| formula | space group | case | functional | volume [Å³/atom] | expt. |
|---|---|---|---|---|---|
| MnS | No. 119 | - | PBEsol | 19.3 | MnS (F-43m): volume 21.95 Å³/atom (diffraction) |
| OsIr7 | No. 225 | - | optB86b-vdW | 14.3 | - |
| Zr4PdZn | No. 123 | - | r²SCAN | 20.1 | - |
| NaGaSi | No. 194 | - | PET-MAD-S 1.6 (machine-learned potential) | 22.2 | - |
| CoGe2 | Cmce | -0.75% biaxial strain in the (001) plane | r²SCAN | 14.0 | - |
| BaMgAu2In2 | P-3m1 | - | LDA | 24.4 | - |
| Mg6SSe2Te3 | Pm | - | MACE-MPA-0 (machine-learned potential) | 29.8 | - |
| HfScZn2 | No. 225 | - | PET-OMAD-S (machine-learned potential) | 17.6 | - |
| Ga3Al2AsSb4 | Imm2 | +0.75% uniaxial strain along [010] | PBEsol | 27.6 | - |
| Rb2ZrBr6 | No. 87 | - | PBEsol | 33.4 | - |
| SiGeN2 | No. 31 | - | PET-OMat-S (machine-learned potential) | 13.9 | - |
| Mg2SiO4 | No. 36 | - | SevenNet-0+D3(BJ) (machine-learned potential) | 8.6 | Mg2SiO4 (Pnma): volume 10.31 Å³/atom (77 K, diffraction) |
| ScNaTe2 | No. 113 | - | AM05 | 28.3 | - |
| Zr2MoAu | No. 225 | - | PBEsol | 18.5 | - |
| TiSi3C4 | Amm2 | - | PET-OMAD-S (machine-learned potential) | 11.0 | - |
| 15R-SiC | - | under an applied pressure of 15 GPa | MEAM (force field) | 9.8 | SiC (P3m1) at ambient pressure: volume 10.34 Å³/atom (diffraction) |
| Cd2Zn3Se3Te2 | R3m | - | MACE-MPA-0+D3(BJ) (machine-learned potential) | 27.4 | - |
| YCo2NiB | No. 123 | - | PBEsol | 12.0 | - |
| Na2Ag3Br5 | No. 12 | - | r²SCAN | 25.0 | - |
| SnSi3 | No. 63 | -1% biaxial strain parallel to (001) | PET-OMAD-S (machine-learned potential) | 22.9 | - |
| BaMg2Cu2 | No. 139 | uniaxial strain ε = -0.75% along [001] | LDA | 21.8 | - |
| Cd3Hg2Zn3S8 | No. 156 | -3% biaxial strain parallel to (0001) | HSE06 | 22.6 | - |
| MgSc3Cu2 | P4/mmm | - | AM05 | 18.8 | - |
| HfS | I41md | -2% biaxial strain in the (001) plane | HISS | 16.5 | - |
| Ti2PtNiAl2 | P-6m2 | - | OFR2 | 14.4 | - |
| Rb2NaGaI4 | No. 10 | - | PBEsol | 40.3 | - |
| AuZn2AlTe4 | No. 121 | - | r²SCAN | 29.3 | - |
| Mg4SeTe3 | No. 160 | - | PET-OMAD-S (machine-learned potential) | 31.4 | - |
| CaHfN2 | No. 166 | - | SOGGA | 15.6 | - |
| Ag4Al3 | No. 71 | -2% biaxial strain parallel to (001) | r²SCAN | 16.0 | - |
| NaAlSe2 | No. 140 | - | PET-OMAD-S (machine-learned potential) | 22.4 | NaAlSe2 (C2/c): volume 24.88 Å³/atom (diffraction) |
| MnCoNi10 | No. 12 | - | MACE-MPA-0 (machine-learned potential) | 11.1 | - |